Computed values

* Al2B2N5Sc [No. 160]: PBEsol (remark: without LO-TO splitting) highest Γ-point phonon frequency 1136 cm^-1
* NNb [No. 225], at 12 GPa: PET-OMAD-S (machine-learned potential) (remark: without LO-TO splitting) highest Γ-point phonon frequency 463 cm^-1
* AlInO3 [No. 194]: PET-OMAD-S (machine-learned potential) (remark: without LO-TO splitting) highest Γ-point phonon frequency 749 cm^-1
* SiTeZr [No. 129], +1% biaxial strain in the (100) plane, other dimensions held: PET-OMat-S+D3(BJ) (machine-learned potential) (remark: without LO-TO splitting) highest Γ-point phonon frequency 338 cm^-1
* wurtzite CdSe [P63mc]: PBEsol (remark: without LO-TO splitting) highest Γ-point phonon frequency 185 cm^-1
* AsIMg2 [No. 160], +3% uniaxial strain along [11-20], other dimensions held: MACE-MPA-0 (machine-learned potential) (remark: without LO-TO splitting) highest Γ-point phonon frequency 317 cm^-1
* ordered AlTe0.5Se0.5 [No. 160]: PET-OMAD-S+D3(BJ) (machine-learned potential) (remark: without LO-TO splitting) highest Γ-point phonon frequency 440 cm^-1
* Sc3BSn [Pm-3m]: PBEsol (remark: without LO-TO splitting) highest Γ-point phonon frequency 494 cm^-1
* ordered W0.8Mo0.2N [No. 187]: PET-MAD-S 1.6 (machine-learned potential) (remark: without LO-TO splitting) highest Γ-point phonon frequency 500 cm^-1
* As2O3 [P-3m1]: PBEsol (remark: without LO-TO splitting) highest Γ-point phonon frequency 482 cm^-1 [observed: As2O3 (P21/c): highest zone-centre phonon 814 cm⁻¹ (Raman)]
* MoAg [Cmmm], +2% uniaxial strain along [001]: PBE (remark: without LO-TO splitting) highest Γ-point phonon frequency 189 cm^-1
* BN2Sc [No. 160]: PET-OMAD-S (machine-learned potential) (remark: without LO-TO splitting) highest Γ-point phonon frequency 987 cm^-1